{"formula": "RbGd2F7", "sg": "P-42_1m, no. 113", "xc": "PBE", "average volume per atom [A^3/atom]": 17.4}
{"formula": "ScTi2Al", "sg": "Cmcm, no. 63", "xc": "PBE", "average volume per atom [A^3/atom]": 18.3}
{"formula": "Li2MnF4", "sg": "Fd-3m", "xc": "PBE", "average volume per atom [A^3/atom]": 11.2}
{"formula": "Ti3Ir", "sg": "Pm-3m, no. 221", "xc": "PBE", "average volume per atom [A^3/atom]": 16.1, "measured": "Ti3Ir (Pm-3n): volume 15.64 Å³/atom (diffraction)"}
{"formula": "RbCuBr4", "sg": "C2/c, no. 15", "xc": "r2SCAN+rVV10", "average volume per atom [A^3/atom]": 30.9}
{"formula": "SrPbO2", "sg": "R-3m, no. 166", "xc": "HSE06", "average volume per atom [A^3/atom]": 17.4}
{"formula": "Rb3LiBe4As4", "sg": "Cm, no. 8", "xc": "r2SCAN+rVV10", "average volume per atom [A^3/atom]": 25.1}
{"formula": "Ag2CuNbSe4", "sg": "I222, no. 23", "xc": "r2SCAN", "average volume per atom [A^3/atom]": 24.6}